Computed values

With r²SCAN, we obtain for monoclinic Sc3Se2S2 (C2/m) an absolute ratio of negative- to positive-Grüneisen mode contributions to thermal expansion at room temperature, calculated with r²SCAN of 0.00 % and a mean linear thermal expansion coefficient at room temperature within the full quasi-harmonic approximation (r2SCAN) of 12.4 10⁻⁶/K.

With r²SCAN, we obtain for monoclinic Mn16Ge3SbTe8 (Cm) a ρ of 5.24 g/cm³, an E_hull (compound itself excluded from the hull) of 90 meV per atom, a cohesive energy Ec of 3.34 eV per atom and a total density of states (TDOS) at EF of 0.42 per eV per atom.

With r2SCANh, we obtain for NdTiNbO6 (P3) a ΔHf of -3.37 eV per atom.

With r²SCAN, we obtain for cubic Laves phase LaMg2 a volume per atom of 28.3 Å^3/atom. Measurements on it find a volume of 28.27 Å³/atom (diffraction).

With r²SCAN, we obtain for monoclinic BaAl4GeTe8 (C2) a ρ of 4.54 g/cm³, an E_hull (compound itself excluded from the hull) of 54 meV per atom and a cohesive energy Ec of 3.44 eV per atom.

Calculations on orthorhombic CaPt3O6 (Cmmm) (temperature: 300, mass of: Pt, mass: 75.0) with Boltzmann equation in r2SCAN, with Pt's mass set to 75 yield a wave-like tunneling fraction of the lattice thermal conductivity at room temperature from the Boltzmann transport equation in r2SCAN with the mass of one element altered of 0.55 %, a four-phonon contribution to the total scattering rate of heat-carrying phonons at room temperature with one element's mass modified (BTE, r2SCAN) of 4.5 %, a phonon MFP at 50% κL accumulation at room temperature from the r2SCAN BTE with the atomic mass of one element modified of 158.7 nm, a BTE-calculated LTC along the a axis at room temperature using r2SCAN with one element assigned a different mass of 42.13 W/(m·K), a κL along b at room temperature (r2SCAN, phonon BTE, modified mass for one element) of 38.12 W/(m·K) and a κL along c at room temperature (r2SCAN BTE, mass of one atomic species changed) of 52.21 W/(m·K).

Calculations on monoclinic CaCrP2O7 (P2_1/c) with r2SCAN+U yield a ρ of 3.20 g/cm³ and an E_hull (compound itself excluded from the hull) of 53 meV per atom.

With r²SCAN, we obtain for Zr6N5 (P4/mmm) a logarithmic average phonon frequency ω_log in r2SCAN of 20.8 meV, an intrinsic London penetration depth calculated with r²SCAN of 64 nm, a clean-limit coherence length of 10 nm, a Fermi-surface variation of the superconducting energy gap Δ calculated with r2SCAN of 48 % and a r2SCAN product λ⟨ω²⟩ of EPC constant and mean square phonon frequency of 1126 meV².

With a learned potential, harmonic, on a structure that the potential relaxed and DFT didn't, we obtain for cubic NF3 (Pa-3) a lowest zone-center optical phonon frequency (MLIP, imaginary shown as negative) of -16 cm^-1, a maximum phonon frequency at Γ from a machine-learned interatomic potential (no NAC) of 1053 cm^-1, a minimum phonon frequency over cell-doubling q-points with a machine-learned interatomic potential (negative values denote imaginary frequencies) of -7 cm^-1 and a maximum phonon frequency (machine-learning potential) of 1053 cm^-1.

Calculations on orthorhombic Sc3ON2 (Immm) with r²SCAN yield a variation of reflectance R with polarisation at 633 nm of 22 points, an average interband ε2 from 800 to 2500 nm of 1.4, a mean absorption cross section per unit volume of a small sphere in water at wavelengths from 700 to 1350 nm of 33.1 μm² per μm³ and a mean absorption cross section per unit volume of a small sphere in water at wavelengths from 400 to 700 nm of 16.5 μm² per μm³.

With r²SCAN, we obtain for orthorhombic CsKMgBr2Cl2 (Pmc2_1) a bulk elastic modulus of 21 GPa.

Calculations on rhombohedral ZnCN2 (R-3m) with HSE06 yield a calculated direct band gap of 4.77 eV.

With r²SCAN, we obtain for tetragonal Cu5AgBe4 (P4mm) a net magnetization of 0.00 μ_B/atom.

Calculations on the (311) surface plane of orthorhombic CuPt2O3 (Cccm) with r2SCAN+rVV10 yield an ionization potential (IP) of 5.59 eV.

Calculations on tetragonal ScFeRh2 (P4/mmm) with r²SCAN yield a modulus of rigidity (G) of 66 GPa and a Young's modulus E of 176 GPa.

Calculations on hexagonal Ni2SbAs (P-6m2) (spin-orbit: if heavy) with the bands' velocities (r2SCAN, with PBEsol's spin-orbit correction) yield an unscreened free-carrier plasma energy (r2SCAN meta-GGA, any SOC correction included) of 5.93 eV.

Calculations on rhombohedral ZrMoC2 (R-3m) with r²SCAN yield a net magnetization of 0.00 μ_B/atom.

With PBEsol, we obtain for Nb2Ge (I4/mmm) a modulus of rigidity (G) of 47 GPa and a Young's modulus E of 131 GPa.

With r²SCAN, we obtain for rhombohedral ScAlF6 (R-3) an optical dielectric constant of 2.06, a minimum optical phonon frequency at q = 0 of 85 cm^-1 and a highest zone-centre vibrational frequency including the LO shift of 746 cm^-1.

With r²SCAN, we obtain for Fe2GeS4 (I-42m) a ΔHf of -0.48 eV per atom.

Calculations on tetragonal ZnGa2SnP4 (I-42m) with HSE06+D3 yield a calculated bandgap of 2.04 eV.

Calculations on trigonal Li2CaO2 (P-3m1) (temperature: 300) with HSE06 yield a HSE06 BTE lattice thermal conductivity κL in the best-conducting direction at room temperature of 8.70 W/(m·K), an average isotopically pure lattice thermal conductivity at room temperature (BTE, HSE06) of 8.51 W/(m·K), a HSE06-BTE ratio of four-phonon to total scattering for heat-conducting modes at room temperature of 7.9 %, a phonon mean-free-path at a normalised accumulated thermal conductivity of 0.5 at room temperature (Peierls–Boltzmann equation, HSE06) of 22.0 nm, an a-axis lattice thermal conductivity at room temperature (BTE, HSE06) of 8.70 W/(m·K) and a bb component of the lattice thermal conductivity tensor at room temperature (BTE with HSE06 force constants) of 8.70 W/(m·K).

With r2SCAN+rVV10, we obtain for Bi(IO3)(SeO3) (P21/c) a net magnetization of 0.00 μ_B/atom.

Calculations on rhombohedral Y2AsTe (R-3m) with r2SCAN+rVV10 yield a modulus of rigidity (G) of 47 GPa and a Young's modulus E of 118 GPa.

Calculations on trigonal SnB2O3F2 (P31m) (element: B, hole: whole) with r2SCAN, with a whole hole yield an energy of the first inflection in the boron K-edge XANES in the full core-hole (FCH) approximation of 195.7 eV, a position of the lowest-energy peak in the boron K-edge X-ray absorption spectrum calculated with a full 1s core hole of 198.6 eV, an absorption cross-section at the first B K-edge peak with a full core hole of 18.640 Mb and an energy of the strongest B K-edge peak (full core hole) of 198.6 eV.

Calculations on rhombohedral K3TaSeS3 (R3c) with r2SCAN+rVV10 yield a net magnetization of 0.00 μ_B/atom.

Calculations on rhombohedral BiRu3IrTe3Se4 (R3) with optB86b-vdW yield a net magnetization of 0.00 μ_B/atom.

With PBEsol, we obtain for PbThTeO6 (P212121) a ΔHf of -2.02 eV per atom.

Calculations on trigonal LiPtGa (P-3m1) with PBEsol yield a ΔHf of -0.71 eV per atom.

With HSE06, we obtain for orthorhombic K2B2S5 (Aea2) a ΔHf of -0.86 eV per atom.

Calculations on monoclinic TlBaLaSc2Se2S4 (Cc) (temperature: 300) with HSE06 yield a κL,c (300 K, BTE, HSE06) of 0.72 W/(m·K).

Calculations on zeta-phase Ta4C3 (spin-orbit: if heavy) with the bands' velocities (r2SCAN, with PBEsol's spin-orbit correction) yield an intraband plasma energy at the r2SCAN level of 3.82 eV.